First-principles data

DFT (r2SCAN) predicts that TaN in P63/mmc (-4.5% (0001) biaxial strain) has a lattice constant a of 2.776 Å, a lattice constant c of 6.000 Å, a density of 16.17 g/cm³, a mean distance to the nearest neighbour of 2.195 Å, a shortest distance from N to its first shell of neighbours of 2.195 Å and a longest distance from N to its first shell of neighbours of 2.195 Å. As measured, unstrained TaN (P63/mmc) has a = 3.048, c = 4.918 Å (diffraction). As measured, unstrained TaN (hexagonal, P-62m) has a density of 14.36 g/cm³ (theoretical density).
hybrid DFT (HSE06) gives wurtzite ZnS in P63mc a computed band gap of 3.54 eV. Experimentally, it has a band gap of 3.91 eV (2H, 2 K, gap at Gamma).